When GeMg2PbSb4 (space group I-4) is calculated with DFT (PBEsol), the average volume per atom is 33 Å³/atom.
When Hf2GeS4Se2 (space group Cm) (-0.5% uniaxial strain along [010]) is calculated with SevenNet-0+D3(BJ) (machine-learned potential), the average volume per atom is 22 Å³/atom.
When B7NP6 (space group I-4m2) is calculated with PET-OMat-S (machine-learned potential), the average volume per atom is 11 Å³/atom.
When ordered PbCdS1.5Se0.5 (space group R-3m) is calculated with DFT-LDA, the average volume per atom is 23 Å³/atom.
When AsCdGaSe (space group R3m) is calculated with DFT (PBEsol), the average volume per atom is 25 Å³/atom.
When Fr2TlInI6 (space group Fm-3m) is calculated with PBEsol+D3(BJ)-ATM+SOC, the average volume per atom is 43 Å³/atom.
We ran DFT-LDA on ordered MgSi0.5Ge0.5As2 (space group I-4) and found that its average volume per atom is 23 Å³/atom.
When C2NbV (space group R-3m) is calculated with PET-OMat-S (machine-learned potential), the average volume per atom is 10 Å³/atom.
When B2NP (space group Pmn21) is calculated with r2SCAN meta-GGA, the average volume per atom is 9 Å³/atom.
When aluminum nitride (uniaxially strained by +0.5% along [0001]) is calculated with revTPSS, the average volume per atom is 11 Å³/atom. Experiment gives unstrained AlN (P63mc) a volume of 10.43 Å³/atom (diffraction).
When Ba2IrO4 (space group I4/mmm) ((110) in-plane biaxial strain of -1%) is calculated with HSE12+SOC, the average volume per atom is 15 Å³/atom.
We ran BLYP on Ag2CdGeSe2Te2 (space group C2) (uniaxially strained by -1% along [010]) and found that its average volume per atom is 32 Å³/atom.
We ran DFT (PBEsol) on BN4PSi (space group R3) ((10-10) in-plane biaxial strain of +1.5%) and found that its average volume per atom is 12 Å³/atom.
We ran MS1 on PtSr2Zn (space group R3m) and found that its average volume per atom is 33 Å³/atom.
When ordered Ba0.25Sr0.5Ca0.25S (space group P2/m) is calculated with DFT (PBEsol), the average volume per atom is 27 Å³/atom.
When AgGe3Sr (space group I4mm) is calculated with r2SCAN meta-GGA, the average volume per atom is 22 Å³/atom.